DFT results

Task: estimate the DFT-PBEsol result for the rutile vanadium(IV) oxide(100) surface in P4_2/mnm, tetragonal (9.1 Å film).
Answer: electronic DOS in a window of about ±0.2 eV centered on the Fermi energy 0.420 states/eV per atom, degree of spin polarisation around EF 87.76 % and largest on-site spin moment 1.340 μ_B

Q: What does PET-MAD-S 1.6 (machine-learned potential) give for monoclinic W3Ge2Si4 in C2/m, monoclinic?
A: The polycrystalline shear modulus in the Voigt-Reuss-Hill approximation is 158.3 GPa, the Young's modulus (Voigt–Reuss–Hill average) is 371.5 GPa, the Poisson's ratio (Voigt–Reuss–Hill average) is 0.174, the polycrystalline longitudinal sound velocity is 6.111 km s⁻¹, the transverse elastic wave velocity in the polycrystal is 3.841 km s⁻¹ and the elastic-constant Debye temperature TD is 523.4 K.

Q: What does DFT-PBEsol give for the monoclinic WMo5(100) surface in P2/m, monoclinic (5.4 Å film)?
A: The γ_surf is 3.47 J m⁻².

Task: estimate the DFT-PBE result for the orthorhombic FeNiB2(100) surface in Pmn2_1, orthorhombic (4.6 Å film) (remark: doubtful).
Answer: work function Φ 5.07 eV

Q: What does WC give for monoclinic HfTi2NbN4 in C2/m, monoclinic?
A: The electronic DOS in a window of about ±0.4 eV centered on the Fermi energy is 0.394 states/eV per atom.

Q: What does DFT-PBE give for the (100) surface of YNi2Ge2 in I4/mmm (8.1 Å film)?
A: The electronic DOS in a window of about ±0.2 eV centered on the Fermi energy is 0.680 states/eV per atom.

Q: What does DFT-PBE give for trigonal CaZn2Sb2 in P-3m1, trigonal?
A: The lattice constant a is 4.495 Å and the unit cell dimension c is 7.477 Å.
As measured, it has a = 4.441 Å.

Task: estimate the DFT (LDA) result for tungsten replacing molybdenum (W_Mo) (next to 2 S, 1 Se and 3 Te) in a sheet of Mo4SeS3Te4 (1 in 16) (remark: doubtful).
Answer: electron affinity (EA) 4.74 eV

Q: What does PBE+D3(BJ) give for an isolated sheet of romarchite (tin(II) oxide) (3 layers)?
A: The ionization energy is 4.28 eV.
As measured, SnO (P4/nmm) has an ionisation energy of 4.65 eV (film, p-type, measured in air, photoelectron spectroscopy in air).

Q: What does DFT (LDA) give for In substituting for Si in diamond cubic Si in Fd-3m (1 in 54) (remark: doubtful: it includes the strain energy of another functional's geometry)?
A: The substitution energy E_sub is 1.51 eV.

Task: estimate the DFT-PBE result for LaYB4C4 in P4/m.
Answer: atomic volume 11.0 A^3/atom

Q: What does HSE06@PBE give for the (001) surface of GeSiO4 in P21 (14.3 Å film)?
A: The theoretical energy gap is 4.69 eV.